First-principles data

crystal; symmetry; lab value; functional; result
AgMgO4V; Cmcm; -; r2SCAN+rVV10; average volume per atom 12 A^3/atom
Bi2GeO5; Cmc21; -; DFT (r2SCAN); "largest principal effective mass of holes 5.90 m0; splitting between the top two valence bands at the VBM 0.49 eV; smallest vertical gap to the next band up among states near the conduction band edge 1.10 eV; closest approach in energy of the top valence band to the next lower band around the VBM 0.26 eV"
cubic perovskite O3PbTi; -; -; hybrid DFT (HSE06); calculated smallest direct gap 2.73 eV
Y2Ag2Cd; I4/mmm; -; DFT-PBE; "smallest principal value of the plasma frequency tensor 1.86 eV; max. eigenvalue of the ω_p tensor 3.35 eV; root-mean-square Fermi speed ⟨v_F²⟩^(1/2) 3.87 10⁵ m/s; resistivity scaling figure of merit ρ_0 × λ 23.8 10⁻¹⁶ Ω m²; product of bulk resistivity and mean free path along the most favourable axis 18.8 10⁻¹⁶ Ω m²; ρ_0λ along the worst transport axis 50.7 10⁻¹⁶ Ω m²"
O11S2V2; P21/c; -; DFT (r2SCAN); net magnetization 0.0 μB/atom
B4Hf3Hg; P-6m2; -; DFT (r2SCAN); average volume per atom 13 A^3/atom
PbTeO4; C2/c; -; DFT (r2SCAN); electron band mass 1.18 m0
BiF2RbS; C2/m; -; r2SCAN+rVV10; E_f -2.0 eV/atom
RaSrMg2Se4; Cm; -; r2SCAN+rVV10; "theoretical density 4.88 g/cm³; E_coh 4.11 eV/atom"
scheelite-type KTcO4; I41/a; -; DD-r2SCANH with spin-orbit coupling; calculated band gap 6.8 eV
LiO3V; R3c; LiO3V (monoclinic, C2/c): density = 3.0005 g/cm³; r2SCAN+rVV10; "theoretical density 3.78 g/cm³; E_coh 5.57 eV/atom"
BaCaH7Ir; P3m1; -; DFT-PBE; "theoretical density 4.93 g/cm³; E_hull (compound itself excluded from the hull) 8 meV atom⁻¹; E_coh 3.26 eV/atom"
rhombohedral AlLaO3; -; electronic permittivity = 4.51 (perovskite, single crystal, FTIR reflectivity with factorized TO-LO fit); DFT (r2SCAN); high-frequency dielectric constant ε_∞ (r2SCAN) 4.40
NaWO3; Im-3; -; DFT (r2SCAN); E_f -2.3 eV/atom
H6ThY; Pm-3; -; linear response in PBEsol; electron-phonon coupling constant 0.33
InCl; Cmcm; -; hybrid DFT (HSE06); calculated smallest direct gap 1.84 eV
Be5Co2Ni; I4/mmm; -; DFT (r2SCAN); "theoretical density 5.49 g/cm³; E_coh 4.41 eV/atom; density of states at the Fermi level 0.286 per eV per atom"
Ba2O6SbTa; R3; -; DFT (r2SCAN); "electronic part of the relative permittivity (ε_el) 4.64; lowest optical phonon frequency at Γ 64 cm-1; top of the phonon spectrum at Γ with the LO–TO correction applied 812 cm-1; mean polar phonon frequency 118 cm-1"
B4CaTa; P6/mmm; -; DFT-PBEsol; average volume per atom 10 A^3/atom
D019 Al3Y; P63/mmc; -; DFT (r2SCAN); "ρ_ph(300 K) along the best-conducting direction (r2SCAN) 9.52 uOhm cm; ρ_max/ρ_min over crystal directions in r2SCAN 2.44; electrical resistivity due to phonon scattering at 77 K, calculated with Ziman's formula and the r2SCAN functional 1.76 uOhm cm; temperature coefficient of resistivity (TCR) due to electron-phonon scattering at 300 K, calculated with r2SCAN 0.391 % per K; τ_Drude (300 K, r2SCAN) 15.7 fs; r2SCAN plasma frequency 4.45 eV"
In5S8Tl; C2/m; -; r2SCAN+rVV10; "frequency of the lowest-lying optical mode -21 cm-1; top of the phonon spectrum at Γ with the LO–TO correction applied 365 cm-1"
Ba2H2Te; P-3m1; -; r2SCAN+rVV10; calculated band gap 2.0 eV
BCaGe; P-6m2; -; DFT (r2SCAN); average volume per atom 17 A^3/atom
O4ReTl; Pnma; -; DFT (r2SCAN); E_f -1.6 eV/atom